Calculated properties

| Compound | Space group | Case | Functional | Result | experiment |
|---|---|---|---|---|---|
| Ga₃Cd₃Sb₃SeS₂ | Cm | - | HSE | theoretical smallest valence-to-conduction band gap at the same k-point 0.874 eV | - |
| beta-trisilicon tetranitride | - | -0.75% uniaxial strain along [11-20] | GGA-PBEsol | frequency of the lowest Γ-point optical mode (negative values denote imaginary frequencies) 171.2 cm^-1; average high-frequency dielectric constant 4.314; static refractive index n(0) averaged over directions 2.077 | unstrained Si3N4 (P63/m): electronic permittivity = 4; unstrained Si3N4 (β, P63/m): refractive index = 2.05 (at 589 nm, in the basal plane) |